Computed values

We ran SCAN+rVV10 on In2Ga2AlAs5 [I-4m2] and found that its atomic volume is 24.7 Å³/atom.
We ran CHGNet 0.3.0 (machine-learned potential) on V2Ni2PtPd [Pmm2] (-0.5% biaxial strain in the (100) plane) and found that its atomic volume is 13.1 Å³/atom.
When In6NbSbTe4 [C2/m] is calculated with PBEsol, the density ρ is 7.109 g/cm^3, the mean nearest-neighbor separation is 2.930 angstrom, the a is 23.25 angstrom, the unit-cell parameter b is 4.448 angstrom, the lattice constant c is 6.453 angstrom and the β angle of the conventional unit cell is 98.17 degrees.
We ran HSE06 on MgY3C [Pm-3m] ([110] axis strained uniaxially by +3%) and found that its calculated band gap E_g is 0.00 eV.
In the lab, unstrained TiPd (Pm-3m) shows a volume of 16.08 Å³/atom (diffraction). When B19 TiPd (+2.4% biaxial strain parallel to (100)) is calculated with PET-MAD-S 1.6 (machine-learned potential), the atomic volume is 15.8 Å³/atom.
When Ga2Al2N3Sb [P3m1] (at 5 GPa) is calculated with PBEsol, the DOS within ~0.2 eV of E_F is 0.156 states/eV per atom.
We ran evGW0@r2SCAN on CdPb2S3 [Immm] (-1.6% biaxial strain parallel to (001)) and found that its calculated band gap E_g is 1.05 eV.
Measurements on WTe2 (1T', 6-layer polytype) find a band gap of 0.06 eV (quantum spin Hall monolayer on bilayer graphene/6H-SiC, ARPES). When 2H-WTe2 (+0.8% biaxial strain parallel to (0001)) is calculated with rVV10, the calculated band gap E_g is 0.77 eV.
We ran r²SCAN on InGa2N2As [Imm2] (-0.75% biaxial strain parallel to (001)) and found that its longest As–X distance (X = first-shell neighbor) is 2.556 angstrom and its out-of-plane strain normal to (001) is 0.974 %.
We ran PET-MAD-S 1.6 (machine-learned potential) on Ag5In [P-6m2] (remark: without LO-TO splitting) and found that its top zone-centre optical mode is 161 cm⁻¹.
When Hf2Sn [Cmmm] (+1% biaxial strain parallel to (100)) is calculated with HSEsol, the DOS within ~0.2 eV of E_F is 0.489 states/eV per atom, the energy difference ΔE with respect to the unstrained lattice is 1.846 meV/atom and the mean biaxial stress (tension positive) is 1.373 GPa.
We ran r²SCAN on PbTi4O9 [C2] (on the lattice of PbGe4O9) (remark: without LO-TO splitting) and found that its top zone-centre optical mode is 905 cm⁻¹.